DFT results

Crystal; Space group; Functional; Volume [Å³ per atom]; experimental value
Pr₂Zn₅Sn; Cmcm, #63; DFT-r2SCAN; 20.9; volume = 21.02 Å³/atom (200 K, diffraction)
CsNaVCl₆; C2, #5; r2SCAN+U+rVV10; 32.0; -
SrIrV₂O₈; P3̄m1, #164; DFT-r2SCAN; 14.7; -
Sr₂Pd₄In₃Ge; P4̄m2, #115; DFT-r2SCAN; 22.7; -